First-principles data

Task: estimate the LDA result for Cs2TlInCl4 in P2/m.
Answer: ΔE_f -1.52 eV atom⁻¹

Q: What does r²SCAN give for ScFeGa5 in P4/mmm?
A: The cell volume per atom is 15.9 Å3/atom.

Q: What does HSEsol give for Mg4BeSe2Te3 in #44?
A: The cell volume per atom is 27.7 Å3/atom.

Q: What does EAM (force field) give for WAgNi4 intermetallic in #216 (remark: without LO-TO splitting)?
A: The highest optical phonon frequency at Γ is 405 cm-1.

Q: What does MACE-MPA-0 (machine-learned potential) give for TiNb2Al2 in P4/mbm?
A: The K_0 is 183 GPa.

Q: What does PBEsol give for FrNa2AsO4 in #121?
A: The ΔE_f is -1.69 eV atom⁻¹.

Q: What does r²SCAN+D3(BJ) give for Cs2GeF2Cl4 in #139 (at 3 GPa)?
A: The calculated energy band gap is 3.18 eV.

Task: estimate the rVV10 result for molybdenum ditelluride in #186 (remark: doubtful: the k-mesh, or the interpolation on it, may be too coarse).
Answer: lattice thermal conductivity in the c direction at 300 K 1.151 W m⁻¹ K⁻¹
Experimentally, MoTe2 (P63/mmc) has a thermal conductivity of 2.5 W/(m K) (single crystal, along c, 300 K, TDTR).

Q: What does PBEsol give for CsAgAsCl6 in #5 (+0.5% uniaxial strain along [001]) (remark: doubtful: the average over energy may be far from the value at the Fermi level itself, and can even change the other way)?
A: The density of states N(E) averaged over approximately E_F ± 0.2 eV is 0.575 states/eV per atom.

Q: What does HSE06+D3(BJ) give for ordered NbOI0.5Br1.5 in #1 (+2% uniaxial strain along [010]) (remark: without LO-TO splitting)?
A: The highest optical phonon frequency at Γ is 525 cm-1.

Task: estimate the RS-DDH result for AlP in P42/mnm (-3% biaxial strain in the (100) plane).
Answer: calculated energy band gap 2.53 eV
Experimentally, unstrained AlP (F-43m) has a band gap of 2.4 eV (300 K).

Task: estimate the optPBE-vdW result for Ga3Al3P2As4 in #156.
Answer: cell volume per atom 22.9 Å3/atom

Task: estimate the PBEsol result for Hf2IrNi3 intermetallic in #166.
Answer: cell volume per atom 14.1 Å3/atom

Q: What does r²SCAN+SOC give for ordered AlSi0.25Ge0.75P in #8?
A: The ΔE_f is -0.42 eV atom⁻¹.

Task: estimate the PBEsol result for AuCd2AlSe4 in I-42m.
Answer: cell volume per atom 25.9 Å3/atom

Q: What does PBEsol give for NiAu2Zn intermetallic in #225?
A: The cell volume per atom is 14.4 Å3/atom.